crystal & space group & system & lab value & theory & theoretical electronic band gap [eV] \\
\hline
chalcopyrite copper indium diselenide & - & - & band gap 1.01 eV (chalcopyrite, quoted experimental gap-composition relation) & HSE03 & 0.6 \\
alpha-cristobalite SiO2 & P41212 & (100) surface, 7.4 Å film & bulk SiO2 (phase not stated): band gap 9.0 eV (indirect) & HSE06@PBE & 7.5 \\
In2AsSb & R3m & (11-20) surface, 11.2 Å film & InAs0.50Sb0.50 (alloy, zinc blende, F-43m): band gap 0.11 eV (film, 5 K, magneto-infrared transmission) & HSE06+D3(BJ)-ATM & 1.1 \\
lead tin oxide PbSn2O3 & P21/m & - & - & HSE06@PBE & 0.7 \\
barium hafnium nitride BaHfN2 & R3m & (11-20) facet, 9.1 Å film & bulk BaHfN2 (P4/nmm): band gap 2.17 eV (polycrystal, optical absorption edge) & HSE06 hybrid DFT & 1.2 \\
Sc-Co-Sn compound ScCoSn & Fmmm & (110) facet, 6.8 Å film & - & DFT (PBE) & 0.0 \\
SnPN3 & Amm2 & - & - & HSE06 hybrid DFT & 2.7 \\
Ga2Al2NAs2P & Cm & - & - & PBE0@PBE & 1.8 \\